Compound; Space group; System; Theory; Remark; Result; expt.
Sr2MnS2F2; P-4m2; neutral Mn on the Sr site, simulation box of 28 atoms; PBEsol; -; "calculated width of the largest electronic gap close to E_F 1.548 eV; calculated HOMO-LUMO gap 1.548 eV"; -
Ag2HgSnS2Se2; Fmm2; -; HSE06; -; "calculated width of the largest electronic gap close to E_F 0.629 eV; calculated HOMO-LUMO gap 0.629 eV"; -
monoclinic Ba2BiTaO6; -; -; PBEsol; -; "calculated width of the largest electronic gap close to E_F 2.368 eV; calculated HOMO-LUMO gap 2.368 eV"; Ba2BiTaO6 (R-3): band gap = 3.2 eV (film, 40 nm, optical absorption)
ScVO4; Cmcm; Ta substituting for V, 1 in 6; HISS+SOC; -; "calculated width of the largest electronic gap close to E_F 5.670 eV; calculated HOMO-LUMO gap 5.670 eV"; undoped ScVO4 (I41/amd): optical gap = 3.49 eV (77 K, lowest band of the luminescence excitation spectrum)
Ga2Al2P3Sb; Amm2; As atom occupying a Sb lattice site, on 1 of 4 sublattice sites; HSE06; -; "calculated width of the largest electronic gap close to E_F 1.235 eV; calculated HOMO-LUMO gap 1.235 eV"; -
ilmenite NiTiO3; -; Mn atom occupying a Ti lattice site, x_Mn = 25%; PBEsol+SOC; "not the ground state; doubtful: the moment doesn't fit the electron count, so bands are partly filled on this k-mesh"; "calculated width of the largest electronic gap close to E_F 0.242 eV; calculated HOMO-LUMO gap 0.000 eV"; -
Ti2Cl3I3; Amm2; -; r2SCAN+D3(BJ); doubtful: the cell's symmetry or starting geometry may have kept it from a lower structure; "calculated width of the largest electronic gap close to E_F 0.362 eV; calculated HOMO-LUMO gap 0.362 eV"; -
In2Al3As3Sb2; Imm2; Te atom occupying a Sb lattice site (next to 4 Al), on 1 of 10 sublattice sites; PBEsol; -; "calculated width of the largest electronic gap close to E_F 0.241 eV; calculated HOMO-LUMO gap 0.000 eV"; -
1T-TiS2; -; Ge atom occupying a S lattice site, on 1 of 18 sublattice sites; GFN1-xTB (tight binding); doubtful: it relaxed to a cell whose proportions differ from the given one's by over 8%; "calculated width of the largest electronic gap close to E_F 0.296 eV; calculated HOMO-LUMO gap 0.000 eV"; undoped TiS2 (CdI2 type, P-3m1): band gap = 0.3 eV (single crystal)
HfGeO4; I4_1/a; Re atom occupying a Hf lattice site, on 1 of 10 sublattice sites; HSE06; -; "calculated width of the largest electronic gap close to E_F 2.811 eV; calculated HOMO-LUMO gap 2.811 eV; M_tot per cell 1 Bohr magnetons; largest on-site spin moment 0.645 Bohr magnetons"; -
GaN; -; -; PBEsol; -; "calculated width of the largest electronic gap close to E_F 1.875 eV; calculated HOMO-LUMO gap 1.875 eV"; band gap = 3.42 eV (wurtzite)
alpha-SnS; Pnma; Zn substituting for Sn, 1 in 16; r²SCAN; -; "calculated width of the largest electronic gap close to E_F 1.254 eV; calculated HOMO-LUMO gap 1.254 eV"; undoped SnS (alpha-SnS, orthorhombic Pnma): band gap = 1.05 eV
Ag3AsO4; P-1; neutral missing O atom (site 2 of 4), simulation box of 32 atoms; HSE06; -; "calculated width of the largest electronic gap close to E_F 1.943 eV; calculated HOMO-LUMO gap 1.943 eV"; undoped Ag3AsO4 (P-43n): band gap = 1.55 eV (powder, diffuse reflectance)
RbSr2BiO5; Immm; S atom occupying an O lattice site (6-fold site), on 1 of 20 sublattice sites; HSE06; -; "calculated width of the largest electronic gap close to E_F 2.613 eV; calculated HOMO-LUMO gap 2.613 eV"; -
Cs2TaSBr5; I4mm; -; CAM-B3LYP; -; "calculated width of the largest electronic gap close to E_F 5.819 eV; calculated HOMO-LUMO gap 5.819 eV"; -
CaLu2Po4; P2/m; neutral Lu vacancy (site 2 of 2), 28-atom cell; HSE06; -; "calculated width of the largest electronic gap close to E_F 1.056 eV; calculated HOMO-LUMO gap 0.000 eV"; -
VSbO5; C2/c; neutral Cu interstitial, 28-atom cell; LDA; -; "calculated width of the largest electronic gap close to E_F 0.333 eV; calculated HOMO-LUMO gap 0.000 eV"; -
HgZn2S3; R3; As atom occupying a S lattice site (site 2 of 4), on 1 of 24 sublattice sites; HSE06; -; "calculated width of the largest electronic gap close to E_F 1.811 eV; calculated HOMO-LUMO gap 0.000 eV"; -
SrP2; P2_1/c; Sn atom occupying a P lattice site (site 1 of 3), on 1 of 24 sublattice sites; HSE06; -; "calculated width of the largest electronic gap close to E_F 0.845 eV; calculated HOMO-LUMO gap 0.000 eV"; undoped SrP2 (P21/c): band gap = 1.3 eV (UV-vis spectroscopy)
LaCu2BiO2Se2; P4mm; As atom occupying a Se lattice site (site 2 of 2), on 1 of 8 sublattice sites; HSE06; -; "calculated width of the largest electronic gap close to E_F 0.398 eV; calculated HOMO-LUMO gap 0.000 eV; largest on-site spin moment 0.138 Bohr magnetons"; -
Pb3Hf2TiO9; P3m1; -; HSE06; -; "calculated width of the largest electronic gap close to E_F 3.986 eV; calculated HOMO-LUMO gap 3.986 eV"; -
AlN; Fm-3m; Pd substituting for Al, 1 in 27; HSE06; -; "calculated width of the largest electronic gap close to E_F 2.504 eV; M_tot per cell 1 Bohr magnetons; largest on-site spin moment 0.551 Bohr magnetons"; undoped AlN (hexagonal): band gap = 6.2 eV (300 K, direct)
wurtzite-derived BeSiN2; -; -; DD-r2SCANH; -; "calculated width of the largest electronic gap close to E_F 7.547 eV; calculated HOMO-LUMO gap 7.547 eV"; -
MgY2Te4; I4_1/amd; Bi atom occupying a Mg lattice site, on 1 of 4 sublattice sites; HSE06; -; "calculated width of the largest electronic gap close to E_F 1.041 eV; calculated HOMO-LUMO gap 0.000 eV"; -
Mg3HgZn2S6; Cm; Au atom occupying a Mg lattice site (site 2 of 3), on 1 of 9 sublattice sites; PBEsol+D3; doubtful: the moment doesn't fit the electron count, so bands are partly filled on this k-mesh; "calculated width of the largest electronic gap close to E_F 1.545 eV; calculated HOMO-LUMO gap 0.000 eV"; -
Ag4Te11SI4; P1; dopant pair: middle; SOGGA; -; "calculated width of the largest electronic gap close to E_F 1.015 eV; calculated HOMO-LUMO gap 1.015 eV"; -
Cd7ZnS5Se3; P3m1; neutral S on the Se site (site 3 of 3), simulation box of 48 atoms; B3PW91; -; "calculated width of the largest electronic gap close to E_F 1.962 eV; calculated HOMO-LUMO gap 1.962 eV"; -
pyrite-type PdN2; Pa-3; -; B3PW91; doubtful; "calculated width of the largest electronic gap close to E_F 0.651 eV; calculated HOMO-LUMO gap 0.651 eV"; -
In2AlP3; C222_1; neutral In on the Al site, simulation box of 24 atoms; HSE06; -; "calculated width of the largest electronic gap close to E_F 2.119 eV; calculated HOMO-LUMO gap 2.119 eV"; -
Pb2SSe; Cmmm; Sn atom occupying a Pb lattice site (next to 2 S and 4 Se), x_Sn = 6.25%; revPBE0; -; "calculated width of the largest electronic gap close to E_F 1.323 eV; calculated HOMO-LUMO gap 1.323 eV"; undoped PbS0.5Se0.5 (alloy, Fm-3m): band gap = 0.33 eV (300 K)
α-Ga4GeO8; -; Mo atom occupying a Ga lattice site (4-fold site), x_Mo = 8.33%; LDA; -; "calculated width of the largest electronic gap close to E_F 2.207 eV; calculated HOMO-LUMO gap 0.000 eV"; -
BaHf2O5; C2/m; P atom occupying an O lattice site (site 5 of 8), on 1 of 30 sublattice sites; HSE06; doubtful; calculated width of the largest electronic gap close to E_F 1.807 eV; -